SbNS2Cl6 (Immm), P = 2 GPa by PET-OMat-S+D3(BJ) (machine-learned potential) → volume 22.9 Å³ per atom [observed: SbNS2Cl6 (Immm) at ambient pressure: volume 26.22 Å³/atom (diffraction)]
Mn2Sn (P-62m), in the ferromagnetic phase by DFT (PBEsol) → volume 15.8 Å³ per atom [observed: Mn2Sn (P63/mmc): volume 15.48 Å³/atom (diffraction)]
Ti4CoAu8Al3 (P4/mmm), P = 8 GPa by HSEsol → volume 15.3 Å³ per atom
LuNb2Al4 (I4/mmm), +2% biaxial strain in the (001) plane by HSE06 hybrid DFT → volume 18.7 Å³ per atom
Nb8Fe (I4/mmm) by DFT (PBEsol) → volume 16.6 Å³ per atom
TiPdGe (P-6m2) by HSE06 hybrid DFT → volume 15.2 Å³ per atom [observed: TiPdGe (P-62m): volume 15.52 Å³/atom (293 K, diffraction)]
Sn4C2AsSe (P-6m2) by HSE06 hybrid DFT → volume 18.5 Å³ per atom
Ti3RuRh2 (P4/mmm) by MS-B86bl → volume 14.7 Å³ per atom
Rb5RhSeO2 (P4/mmm) by BEEF-vdW → volume 34.5 Å³ per atom
CaCrRh2 (P4/mmm), P = 3 GPa by OFR2 → volume 15.7 Å³ per atom
Sn3SSeTe (C2/m), 57% unlike-species pairs, C2 ordering by r2SCAN meta-GGA (remark: doubtful: the cell's symmetry or starting geometry may have kept it from a lower structure) → volume 28.1 Å³ per atom
Ba3In2O5Se (P4/mmm) by SevenNet-0 (machine-learned potential) → volume 19.9 Å³ per atom
MoZn (I4/mmm), (100) biaxial strain, ε = -1% by PET-OMAD-S (machine-learned potential) → volume 14.4 Å³ per atom
SrO2 (Pa-3) by r2SCAN meta-GGA → volume 16.0 Å³ per atom [observed: SrO2 (I4/mmm): volume 13.76 Å³/atom (diffraction)]
Mg4Zn3O7 (R3m) by r2SCAN meta-GGA → volume 9.5 Å³ per atom
orthorhombic PdSi, P = 3 GPa by DFT (PBEsol) → volume 14.3 Å³ per atom [observed: PdSi (Pnma) at ambient pressure: volume 14.65 Å³/atom (diffraction)]
Au3In2 (P-3m1) by SG4 → volume 20.5 Å³ per atom
CdSnS (P3m1) by r2SCAN meta-GGA → volume 23.9 Å³ per atom
InGaAlTe3 (Cm), (001) biaxial strain, ε = +0.8% by PET-MAD-S 1.6+D3(BJ) (machine-learned potential) → volume 32.8 Å³ per atom
Sr2FeCuO4 (C2/m), at 3 GPa by DFT (PBEsol) → volume 14.1 Å³ per atom
CrFe5Cu2 (I4/mmm) by r2SCAN meta-GGA (remark: doubtful) → volume 12.0 Å³ per atom
MgSnO3 (P4/mbm) by DFT (PBEsol) → volume 11.9 Å³ per atom
CoPtNi3Al3 (Amm2) by DFT (PBEsol) → volume 11.9 Å³ per atom
Li2CdGeSe3Te (Cm) by DFT (PBEsol) → volume 25.5 Å³ per atom
FeNi2Ga (P4/mmm) by MACE-MPA-0 (machine-learned potential) → volume 12.1 Å³ per atom
Ta4Pd (I4/m) by MACE-MPA-0 (machine-learned potential) → volume 17.6 Å³ per atom
IrAl8 (I4/mmm), -0.75% biaxial strain in the (110) plane by DFT (PBEsol) → volume 15.2 Å³ per atom
V8CrW (C2/m) by HSE06 hybrid DFT (remark: doubtful: it relaxed to a cell whose proportions differ from the given one's by over 8%) → volume 13.1 Å³ per atom
C8H6BrN (P-1) by r2SCAN+D3(BJ) → volume 11.4 Å³ per atom [observed: volume 12.22 Å³/atom (296 K, diffraction)]
ZrMnPt2 (Pmmm), (001) biaxial strain, ε = +0.5% by PET-OMat-S (machine-learned potential) (remark: not the ground state) → volume 16.1 Å³ per atom
MnFe5Ni2 (P42/mmc) by MEAM (force field) → volume 11.7 Å³ per atom
Zr3TaNb8 (R3m), (10-10) biaxial strain, ε = -0.5% by r2SCAN meta-GGA → volume 19.6 Å³ per atom